Simulation summary

rhombohedral As₆Ga₃In₄P (R3m), uniaxially strained by -0.5% along [0001] / PBEsol / calculated E_g: 0.0 eV
rocksalt NSc (Fm3̄m), biaxially strained by -0.75% in the (001) plane / HSE06 / calculated E_g: 0.9 eV; vs expt.: unstrained NSc (Fm-3m): band gap 0.9 eV
HfSSe, ultrathin sheet / PBE / electron affinity χ: 5.1 eV
tetragonal Cl₅CsPb₂ (I4/mcm), at p = 3 GPa / PBEsol / m_e*: 0.49 mₑ
orthorhombic NbO₄Y (Cmmm) / PBE / frequency of the lowest Γ-point optical mode (negative values denote imaginary frequencies): -213.0 1/cm / direction-averaged optical dielectric constant: 5.261 / mean long-wavelength refractive index: 2.294
orthorhombic Pb₃Se₂SnTe₂ (Pmmm) / PBEsol / V/N: 31 Å³/atom
antifluorite Li₂Te, at p = 6 GPa / PBEsol (remark: without LO-TO splitting) / maximum zone-center phonon frequency (no LO-TO splitting): 374 1/cm
orthorhombic MoO₉W₂ (Cmmm), biaxially strained by +1.2% in the (001) plane / PET-OMat-S (machine-learned potential) / V/N: 16 Å³/atom
trigonal Co₄Fe₃Ni₂Si₃ (P3̄m1), biaxially strained by +2% in the (0001) plane / RPBE / electronic density of states near the Fermi level (within about 0.4 eV): 0.801 states/eV per atom / spin polarization P close to the Fermi level: -49.10 % / largest on-site spin moment: 2.927 Bohr magnetons
trigonal Co₂Mn (P3̄m1) / PBEsol / formation energy per atom: 0.0 eV per atom
InSb₃Se₃Te₃, ultrathin sheet, at the lattice parameters of BiSb₃Se₃Te₃ / LDA / calculated E_g: 0.5 eV
orthorhombic Al₂CdO₄ (Imma) / PBEsol / polycrystalline longitudinal sound velocity: 7.652 km/s / polycrystalline shear wave velocity: 4.026 km/s / elastic-constant Debye temperature T_D: 609.8 K
Ga5AlAs5P (P3m1) / GFN1-xTB (tight binding) / elastic tensor component C44: 18.43 GPa / Poisson's ratio from the Hill-averaged bulk and shear moduli: 0.271 / H_V (empirical estimate): 3.991 GPa / polycrystalline longitudinal sound velocity: 4.265 km/s / polycrystalline shear wave velocity: 2.392 km/s / elastic-constant Debye temperature T_D: 277.1 K
trigonal C₂SiTi (P3m1) / PET-OMat-S (machine-learned potential) / compression modulus: 175 GPa
monoclinic AgAl (Pm) / LDA / calculated E_g: 0.0 eV
dhcp Pd / vdW-DF2 / V/N: 17 Å³/atom; vs expt.: Pd (Fm-3m): volume 14.75 Å³/atom (diffraction)
trigonal S₄TiZr (P3m1), uniaxially strained by +0.75% along [112̄0] / PBE+D3(BJ) / ⟨ε_⊥⟩: -0.146 %
SnSi2O6 (C2) / MACE-MPA-0 (machine-learned potential) / formation energy per atom: -2.5 eV per atom
geversite (PtSb₂) / PBE / frequency of the lowest Γ-point optical mode (negative values denote imaginary frequencies): 71.68 1/cm
orthorhombic O₄PtW (Cmmm) / SevenNet-0 (machine-learned potential) (remark: doubtful: it relaxed to a cell whose proportions differ from the given one's by over 8%) / shear modulus (VRH average): 58.80 GPa / aggregate Young's modulus Y (VRH): 162.9 GPa
hexagonal CeInPt (P6̄2m) / RPBE+SOC / electronic density of states near the Fermi level (within about 0.2 eV): 1.655 states/eV per atom
monoclinic AlGa₂In₂P₅ (Cm), biaxially strained by +2% in the (010) plane / GFN1-xTB (tight binding) / energy difference ΔE with respect to the unstrained lattice: 7.739 meV per atom / mean in-plane normal stress in the tension-positive convention: 2.605 GPa
monoclinic AlO₃Sc (Cm), at the lattice parameters of InAlO₃ / PBE / calculated E_g: 3.0 eV
orthorhombic Co₃Fe₂Ni₃ (Pmmm) / PET-OMat-S (machine-learned potential) / compression modulus: 181 GPa